Calculated properties

Compound & Symmetry & Case & Functional & Remark & Result & lab value \\
\hline
GaAlO$_3$ & No. 160 & at a pressure of 0.5 GPa & M06-2X & - & calculated band gap E$_g$ 7.43 eV & GaAlO3 (alloy, R-3c): band gap 6.45 eV (film, XPS energy-loss onset) \\
BaSrPt & No. 107 & same cell size and shape as BaSrCu & r2SCAN & - & mean nearest-neighbour distance 3.261 Å; mean distance d$_{avg}$ of the 8 nearest atoms from the Pt site 3.274 Å & - \\
TaSn$_2$ & No. 140 & - & HSE06 & doubtful: it includes the strain energy of another functional's geometry & ΔE$_f$ -0.02 eV atom⁻¹ & - \\
SnHgSe$_2$ & No. 160 & - & r²SCAN+rVV10 & - & ΔE$_f$ -0.20 eV atom⁻¹ & - \\
Cs$_2$SnCl$_2$I$_2$ & No. 139 & - & HSE06 & - & calculated band gap E$_g$ 2.17 eV & optical gap 2.62 eV (powder, diffuse reflectance) \\
1T-NbTe$_2$ & - & - & r²SCAN+D3(BJ) & - & DOS near E$_F$ (about ±0.4 eV) 0.577 states/eV per atom & - \\
Lu$_3$AsS$_2$ & No. 164 & - & r²SCAN+SOC & - & cell volume per atom 20.4 A^3/atom & - \\
HfPtSn$_2$S$_8$ & No. 12 & - & r2SCAN & - & mass density 5.269 g/cm3; mean nearest-neighbour distance 2.468 Å; lattice constant a 12.51 Å; b 7.389 Å; unit-cell parameter c 7.120 Å; angle between the a and c axes of the conventional cell 123.8 degrees & - \\